First-principles data

Task: estimate the r2SCAN result for Ga4SiP2S (No. 82).
Answer: volume 21 Å³/atom

Task: estimate the r2SCAN result for CaTaO4H (No. 7).
Answer: volume 11 Å³/atom

Task: estimate the r2SCAN+rVV10 result for Y2IrGe2 (C2/m).
Answer: volume 20 Å³/atom

Task: estimate the r2SCAN result for AgRbF3 (No. 140).
Answer: volume 17 Å³/atom
When it is measured, the volume is 16.94 Å³/atom (diffraction).

Task: estimate the vdW-DF3-opt2 result for lithium hydrosulfide (No. 40).
Answer: volume 15 Å³/atom
In experiments on it, the volume is 15.90 Å³/atom (diffraction).

Task: estimate the optB86b-vdW result for indium telluride chloride (No. 6).
Answer: volume 33 Å³/atom

Task: estimate the r2SCAN result for Ag3Rb3P2 (No. 166).
Answer: volume 29 Å³/atom

Task: estimate the r2SCAN result for ZrBeB4 (Cmmm).
Answer: volume 9 Å³/atom